DFT results

Mg(SO3F)2·4H2O (C2/m, monoclinic) | r²SCAN+rVV10 | volume: 9.6 Å³ per atom
Li2BeSiS4 (I-4, tetragonal) | HSE | volume: 17.7 Å³ per atom
A-site-ordered perovskite LaMn3Cr4O12 | r²SCAN+U | volume: 10.2 Å³ per atom
IrOs2O6 (P21/c) | r²SCAN | volume: 10.7 Å³ per atom
Ba2NiTcO6 (Fm-3m, cubic) | r²SCAN | volume: 12.9 Å³ per atom
Mg2Ti3F15 (P2/m, monoclinic) | r²SCAN | volume: 15.0 Å³ per atom
KGe2Te2 (P-3m1, trigonal) | r²SCAN+rVV10 | volume: 32.7 Å³ per atom
CuUO4 (P21/c, monoclinic) | r²SCAN | volume: 13.1 Å³ per atom
VOs (Pm-3m, cubic) | r²SCAN | volume: 13.6 Å³ per atom
Hg2CdO3 (Ama2, orthorhombic) | r²SCAN+rVV10 | volume: 15.4 Å³ per atom
HfN (P63/mmc, hexagonal) | r²SCAN | volume: 11.6 Å³ per atom [experiment: HfN (Fm-3m): volume 11.53 Å³/atom (diffraction)]
CaMn3Te4 (Fdd2) | r²SCAN+rVV10 | volume: 26.3 Å³ per atom
Ca2Zn3Ga (P63/mmc) | LDA | volume: 18.1 Å³ per atom
Li5TmOs2Al2 (R-3m, rhombohedral) | GGA-PBE | volume: 17.0 Å³ per atom
Hf2OsZn (Fm-3m, cubic) | r²SCAN | volume: 17.5 Å³ per atom
U2Pt2AuSi (Cmcm, orthorhombic) | GGA-PBE | volume: 18.6 Å³ per atom
CrTa3O6 (P6322, hexagonal) | GGA-PBE | volume: 11.6 Å³ per atom
K4V2O7 (C2/m) | r²SCAN+U | volume: 18.9 Å³ per atom
KNiH3 (P63/mmc, hexagonal) | r²SCAN+rVV10 | volume: 12.3 Å³ per atom
Cr2SbO3(BO3) (R3, rhombohedral) | r²SCAN | volume: 12.4 Å³ per atom
RbMnFeSe3 (Ama2, orthorhombic) | r²SCAN+rVV10 | volume: 26.9 Å³ per atom
NbVSe4 (P2/m, monoclinic) | r²SCAN | volume: 22.7 Å³ per atom
Rh7B3 (P63mc) | r²SCAN | volume: 11.6 Å³ per atom
La2GdO4Br (P4/mmm, tetragonal) | r²SCAN+rVV10 | volume: 18.8 Å³ per atom